DFT results

Within r2SCAN, from the Fermi surface, Rh3In2S2 [R-3m] is found to have a mean plasma frequency of 3.06 eV. Mo2In9S4 [P-3m1] was studied in r2SCAN+rVV10, from the Fermi surface, where its mean plasma frequency equals 6.17 eV. TaNbSe [P4/nmm] was studied in r2SCAN+D4, from the Fermi surface, where its mean plasma frequency equals 3.07 eV. Within r2SCAN+rVV10, from the Fermi surface, Pr2PtSi3 [P6/mmm] is found to have a mean plasma frequency of 3.38 eV. Pd2Ga [Pnma] was studied in r2SCAN, from the Fermi surface, where its mean plasma frequency equals 4.77 eV. Within r2SCAN, from the Fermi surface, MnRuAs [P-62m] is found to have a mean plasma frequency of 2.89 eV. Within r2SCAN, from the Fermi surface, Sc6IrTe2 [P-62m] is found to have a mean plasma frequency of 1.82 eV. ZrIn3 [I4/mmm] was studied in r2SCAN, from the Fermi surface, where its mean plasma frequency equals 4.13 eV. Within r2SCAN, from the Fermi surface, Sc2Mo2AlC2N [P63/mmc] is found to have a mean plasma frequency of 1.43 eV. FeSi-type RhSi was studied in r2SCAN, from the Fermi surface, where its mean plasma frequency equals 1.44 eV. In the lab, it shows a plasma energy of 1.39 eV (Drude fit to the optical conductivity from reflectivity). Within PBEsol, from the Fermi surface, Li3Ba4Ge3As2 [Pmm2] is found to have a mean plasma frequency of 1.53 eV. K3Pd2AuH7 [P4/mmm] was studied in r2SCAN+rVV10, from the Fermi surface, where its mean plasma frequency equals 4.80 eV. Within r2SCAN, from the Fermi surface, Nb2Se [P4/nmm] is found to have a mean plasma frequency of 2.85 eV. Within r2SCAN, from the Fermi surface, MnCuAs2 [P-3m1] is found to have a mean plasma frequency of 4.80 eV. FeIr5 [P4/mmm] was studied in r2SCAN, from the Fermi surface, where its mean plasma frequency equals 5.97 eV. Ta2Ru3RhB4 [P1] was studied in PBE, from the Fermi surface, where its mean plasma frequency equals 1.76 eV. CaAg [Cmcm] was studied in r2SCAN, from the Fermi surface, where its mean plasma frequency equals 5.03 eV. Within r2SCAN, from the Fermi surface, CsY3Zn4Te2 [P-6m2] is found to have a mean plasma frequency of 2.04 eV. LuNbCo2Ge4 [Immm] was studied in r2SCAN, from the Fermi surface, where its mean plasma frequency equals 2.64 eV. Within r2SCAN, from the Fermi surface, Rh4Ge3Te5 [R3] is found to have a mean plasma frequency of 0.98 eV. CaTc2P2 [I4/mmm] was studied in PBEsol, from the Fermi surface, where its mean plasma frequency equals 3.94 eV. Within r2SCAN, from the Fermi surface, KWO3 [Pm-3m] is found to have a mean plasma frequency of 5.34 eV. In3Hf2NCl2 [P-3m1] was studied in r2SCAN+rVV10, from the Fermi surface, where its mean plasma frequency equals 5.58 eV. Within r2SCAN, from the Fermi surface, Zr2AsTe [P63/mmc] is found to have a mean plasma frequency of 3.81 eV.